First-principles data

Compound  Symmetry  Case  Functional  Remark  Atomic volume [Å^3/atom]  experimental value
InAl  R-3m  at 4 GPa  SevenNet-l3i5 (machine-learned potential)  -  20.5  -
Cu2ScGaO4  P-3m1  -  PBEsol  -  11.7  -
rock-salt BaO  Fm-3m  -  revPBE+D3(BJ)  -  21.5  -
Sn3S5Se  P3m1  [11-20] axis strained uniaxially by +2%  PET-OMAD-S+D3(BJ) (machine-learned potential)  -  21.6  -
In2SbI  P6_3mc  -  PBE+D3(BJ)  -  40.1  -
W3MoS8  P-6m2  [0001] axis strained uniaxially by -1.2%  PBE+D3(BJ)  -  17.2  -
epsilon-Ag3Sn  -  [001] axis strained uniaxially by +0.8%  PET-MAD-S 1.6 (machine-learned potential)  -  18.9  unstrained Ag3Sn (Pmmn): volume = 18.49 Å³/atom (diffraction)
Li6O2ClBr  P4/mmm  -  PBEsol+D3(BJ)  -  11.4  -
VReSe4  P-6m2  at 4.5 GPa  rev-vdW-DF2  -  18.2  -
PtSi2C2Sn  Imm2  [100] axis strained uniaxially by -1%  PET-OMat-S (machine-learned potential)  -  14.3  -
manganese dibromide  C2/m  -  vdW-DF-C09  -  25.1  -
HfZr2TiO8  Pm  [001] axis strained uniaxially by -1%  LDA  -  19.3  -
RbKNb2O6  Amm2  -  MACE-MPA-0 (machine-learned potential)  -  14.2  -
Mg2TiSiO6  R3  [0001] axis strained uniaxially by +1%  PBE  -  9.8  -
PdAl  Pnma  -  PBEsol  doubtful: it relaxed to a cell whose proportions differ from the given one's by over 8%  14.6  -
InAlSb2  Cm  [001] axis strained uniaxially by -1%  PBEsol  -  31.7  -
Pb4SSe3  P-6m2  -  PBEsol  -  34.1  -
CaY2CrO6  R-3  at 8 GPa  PBEsol  -  11.7  -
NiAs-type chromium(II) telluride  -  biaxially strained by -2% in the (0001) plane  PBEsol  -  20.3  unstrained CrTe (P63/mmc): volume = 21.31 Å³/atom (diffraction)
Si3GeO8  P1  -  rigid-ion Morse (force field)  -  18.9  -
VW3S7Se  P3m1  -  rev-vdW-DF2  -  18.1  -
InGa2AlP4  Cm  -  GFN1-xTB (tight binding)  -  22.9  -
SnSiO4  C2  [001] axis strained uniaxially by +2%  PBEsol  -  18.4  -
CdHgTe2  P3m1  -  LDA  -  33.4  -
Ru2Co3Ni3  P-4m2  -  PBEsol  -  11.1  -
2H-SiC  P63mc  +1% uniaxial strain along [0001]  MACE-MPA-0+D3(BJ) (machine-learned potential)  -  10.5  unstrained SiC (P63mc): volume = 10.34 Å³/atom (diffraction)
zirconium orthogermanate  P-4m2  -  MACE-MPA-0 (machine-learned potential)  -  11.0  ZrGeO4 (I41/a): volume = 10.41 Å³/atom (diffraction)
TiMoS3Se  P3m1  -  GFN1-xTB (tight binding)  doubtful: it relaxed to a cell whose proportions differ from the given one's by over 8%  18.1  -
Mo2RuCu  P4mm  -  PET-OMat-S (machine-learned potential)  -  14.4  -
Ga2AlBAs4  Pm  at 1.5 GPa  GFN1-xTB (tight binding)  -  19.9  -
Cd3ZnSe4  P-43m  -  LDA  -  26.0  -
GaAl2Sb3  P3m1  -  PET-OMAD-S (machine-learned potential)  -  28.9  -